Calculated properties

PBEsol run on HfZrO4 (hafnium zirconate) (space group Pc) finished: unit-cell edge length a = 5.032 Å, length of lattice vector b = 5.238 Å, unit-cell edge length c = 5.053 Å, density = 8.321 g/cm³, mean nearest-neighbour distance = 2.065 Å, interaxial angle β in the conventional cell = 90.20 °
PBEsol run on MnCoSeTe (space group P3m1) finished: unit-cell edge length a = 3.743 Å, unit-cell edge length c = 5.574 Å, density = 7.867 g/cm³, mean nearest-neighbour distance = 2.516 Å, d_min(Co–first shell) = 2.467 Å, first-shell Co bond distance (max.) = 2.608 Å
LDA run on BiSbTe3, sheet finished: unit-cell edge length a = 4.260 Å, length of lattice vector b = 7.400 Å, mean nearest-neighbour distance = 3.008 Å, thickness t measured between outermost atomic centres = 7.438 Å
PBE+D3(BJ) run on HfTiI8 (space group P2) finished: unit-cell edge length a = 6.889 Å, length of lattice vector b = 8.236 Å, unit-cell edge length c = 7.051 Å, density = 5.422 g/cm³, mean nearest-neighbour distance = 2.708 Å, interaxial angle β in the conventional cell = 108.1 °
PBE run on TiPtSi (space group F-43m), under 16 GPa finished: unit-cell edge length a = 5.745 Å, density = 9.495 g/cm³, mean nearest-neighbour distance = 2.488 Å, Ti-site bond length averaged over the 4 nearest neighbours = 2.488 Å
LDA run on In5AlPSb5 (space group Cm) finished: unit-cell edge length a = 19.37 Å, length of lattice vector b = 4.458 Å, unit-cell edge length c = 8.921 Å, density = 5.497 g/cm³, mean nearest-neighbour distance = 2.666 Å, interaxial angle β in the conventional cell = 103.3 °
PBEsol run on LaScNb2O8 (space group I-4), uniaxial strain ∥ [001]: -1.5% finished: unit-cell edge length a = 5.206 Å, unit-cell edge length c = 10.75 Å, density = 5.673 g/cm³, mean nearest-neighbour distance = 1.952 Å, d_min(Nb–first shell) = 1.872 Å, first-shell Nb bond distance (max.) = 1.880 Å
PBE run on TaWO4 (space group Cmmm), +1% isotropic strain within the (001) plane finished: unit-cell edge length a = 7.125 Å, length of lattice vector b = 7.169 Å, unit-cell edge length c = 2.770 Å, density = 10.07 g/cm³, mean nearest-neighbour distance = 2.027 Å, d_min(Ta–first shell) = 2.050 Å
PBEsol run on InSe (indium(II) selenide), freestanding sheet finished: unit-cell edge length a = 3.997 Å, mean nearest-neighbour distance = 2.642 Å, thickness t measured between outermost atomic centres = 5.344 Å
PBE run on Sc2InAlN4 (space group Cm) finished: unit-cell edge length a = 10.49 Å, length of lattice vector b = 3.160 Å, unit-cell edge length c = 5.454 Å, density = 5.357 g/cm³, mean nearest-neighbour distance = 2.171 Å, interaxial angle β in the conventional cell = 99.49 °
PBEsol run on Pd3Ni3GeSi2 (space group P-6) finished: unit-cell edge length a = 6.147 Å, unit-cell edge length c = 3.465 Å, density = 9.142 g/cm³, mean nearest-neighbour distance = 2.367 Å, d_min(Ni–first shell) = 2.317 Å, first-shell Ni bond distance (max.) = 2.348 Å
PBEsol run on CuCd4Sb3 (space group P-6m2), under 1 GPa finished: unit-cell edge length a = 4.940 Å, unit-cell edge length c = 8.957 Å, density = 7.706 g/cm³, mean nearest-neighbour distance = 2.807 Å, Sb-site bond length averaged over the 8 nearest neighbours = 3.072 Å
PBEsol run on NaNiSe2 (space group C2/c), +2% isotropic strain within the (001) plane finished: unit-cell edge length a = 7.010 Å, length of lattice vector b = 10.06 Å, unit-cell edge length c = 5.231 Å, density = 4.707 g/cm³, mean nearest-neighbour distance = 2.491 Å, d_min(Ni–first shell) = 2.281 Å
PBEsol run on GaAl2 (space group C2/c), at 16 GPa finished: unit-cell edge length a = 4.767 Å, length of lattice vector b = 8.176 Å, unit-cell edge length c = 4.713 Å, density = 4.769 g/cm³, mean nearest-neighbour distance = 2.706 Å, d_min(Al–first shell) = 2.706 Å
rVV10 run on Fe2AsBr (space group P3m1), under 4 GPa finished: unit-cell edge length a = 3.547 Å, unit-cell edge length c = 6.868 Å, density = 5.914 g/cm³, mean nearest-neighbour distance = 2.423 Å, Fe-site bond length averaged over the 7 nearest neighbours = 2.454 Å
PBEsol run on ScTaSbP (space group P-6m2), uniaxial strain ∥ [1-100]: +2.4% finished: unit-cell edge length a = 3.721 Å, unit-cell edge length c = 13.15 Å, density = 8.111 g/cm³, mean nearest-neighbour distance = 2.596 Å, d_min(Ta–first shell) = 2.479 Å, first-shell Ta bond distance (max.) = 2.496 Å
r²SCAN run on Ca2Br3Cl (space group Pm), uniaxial strain ∥ [001]: +2.4% finished: unit-cell edge length a = 6.415 Å, length of lattice vector b = 4.276 Å, unit-cell edge length c = 6.990 Å, density = 3.079 g/cm³, mean nearest-neighbour distance = 2.831 Å, d_min(Cl–first shell) = 2.764 Å
PBE+D3(BJ) run on GeSiC2 (space group R3m), under 1.5 GPa finished: unit-cell edge length a = 3.148 Å, unit-cell edge length c = 16.43 Å, density = 4.407 g/cm³, mean nearest-neighbour distance = 1.902 Å, d_min(Ge–first shell) = 1.938 Å, first-shell Ge bond distance (max.) = 1.938 Å
rev-vdW-DF2 run on C (carbon) (space group Fmmm) finished: unit-cell edge length a = 2.467 Å, length of lattice vector b = 4.269 Å, unit-cell edge length c = 6.674 Å, density = 2.270 g/cm³, mean nearest-neighbour distance = 1.423 Å, d_min(C–first shell) = 1.423 Å; vs measured: a = 2.456, b = 4.254, c = 6.696 Å (diffraction, on the paper's own axes); C (lonsdaleite (hexagonal diamond), P63/mmc): density = 3.51 g/cm³ (calculated density)
PBEsol run on NiZnGa4 (space group C2/m) finished: unit-cell edge length a = 7.087 Å, length of lattice vector b = 4.071 Å, unit-cell edge length c = 7.171 Å, density = 6.870 g/cm³, mean nearest-neighbour distance = 2.434 Å, interaxial angle β in the conventional cell = 109.7 °
PBEsol run on Cd2MnTe3 (space group Cm), uniaxial strain ∥ [010]: +1% finished: unit-cell edge length a = 7.734 Å, length of lattice vector b = 4.572 Å, unit-cell edge length c = 10.97 Å, density = 5.675 g/cm³, mean nearest-neighbour distance = 2.732 Å, d_min(Cd–first shell) = 2.785 Å
r²SCAN run on Ta3AlC2 (space group P63/mmc) finished: unit-cell edge length a = 3.089 Å, unit-cell edge length c = 19.22 Å, density = 12.41 g/cm³, mean nearest-neighbour distance = 2.304 Å, d_min(Al–first shell) = 2.851 Å, first-shell Al bond distance (max.) = 3.089 Å; vs measured: a = 3.09, c = 19.15 Å (MAX phase), density = 12.2 g/cm³ (theoretical density from lattice parameters)
r²SCAN run on SiSn (space group I-4m2) finished: unit-cell edge length a = 5.322 Å, unit-cell edge length c = 3.043 Å, density = 5.658 g/cm³, mean nearest-neighbour distance = 2.767 Å, shortest interatomic distance involving Sn = 2.767 Å
PBEsol run on TiSi3O8 (space group P3m1) finished: unit-cell edge length a = 5.381 Å, unit-cell edge length c = 8.979 Å, density = 1.918 g/cm³, mean nearest-neighbour distance = 1.630 Å, d_min(Ti–first shell) = 1.770 Å, first-shell Ti bond distance (max.) = 1.812 Å
PBE run on Pt3PdSi4 (space group Pm) finished: unit-cell edge length a = 5.648 Å, length of lattice vector b = 3.592 Å, unit-cell edge length c = 6.031 Å, density = 10.91 g/cm³, mean nearest-neighbour distance = 2.442 Å, interaxial angle β in the conventional cell = 90.10 °
PBEsol run on bronze-phase titanium(IV) oxide, -1.2% isotropic strain within the (010) plane finished: unit-cell edge length a = 12.03 Å, length of lattice vector b = 3.770 Å, unit-cell edge length c = 6.459 Å, density = 3.787 g/cm³, mean nearest-neighbour distance = 1.848 Å, d_min(Ti–first shell) = 1.761 Å; vs measured: TiO2 (C2/m): a = 12.197, b = 3.754, c = 6.535 Å (on the paper's own axes); unstrained TiO2 (TiO2(B), monoclinic, C2/m): density = 3.73 g/cm³
PBE+D3(BJ) run on ScBP2 (space group P-3m1) finished: unit-cell edge length a = 3.218 Å, unit-cell edge length c = 12.34 Å, density = 3.531 g/cm³, mean nearest-neighbour distance = 2.160 Å, d_min(Sc–first shell) = 2.568 Å, first-shell Sc bond distance (max.) = 2.734 Å
PBE run on Mn2Rh3Ga2As (space group Pbam) finished: unit-cell edge length a = 5.432 Å, length of lattice vector b = 10.19 Å, unit-cell edge length c = 4.088 Å
PBEsol run on AgInFe2Te4 (space group I-42m), +0.75% biaxial strain in the (001) plane finished: unit-cell edge length a = 6.186 Å, unit-cell edge length c = 12.08 Å, density = 6.069 g/cm³, mean nearest-neighbour distance = 2.604 Å, d_min(Fe–first shell) = 2.544 Å, first-shell Fe bond distance (max.) = 2.544 Å
PBEsol run on MgCoGeO4 (space group Imma), -0.5% isotropic strain within the (010) plane finished: unit-cell edge length a = 5.841 Å, length of lattice vector b = 5.907 Å, unit-cell edge length c = 8.293 Å, density = 5.104 g/cm³, mean nearest-neighbour distance = 1.925 Å, d_min(O–first shell) = 1.862 Å
PBE run on alpha-cristobalite silicon(IV) oxide (space group P4_12_12), uniaxial strain ∥ [110]: -2% finished: unit-cell edge length a = 5.045 Å, unit-cell edge length c = 7.096 Å, density = 2.210 g/cm³, mean nearest-neighbour distance = 1.625 Å, d_min(O–first shell) = 1.625 Å, first-shell O bond distance (max.) = 1.625 Å; vs measured: unstrained SiO2 (cristobalite (tetragonal), P41212): a = 4.979 Å; unstrained SiO2 (cristobalite, P41212): density = 2.26 g/cm³ (X-ray density, phase in fly ash sintered at 1200 C, X-ray diffraction)
PBE+U run on EuFe6Co6B6 (space group R-3m) finished: unit-cell edge length a = 9.514 Å, unit-cell edge length c = 7.485 Å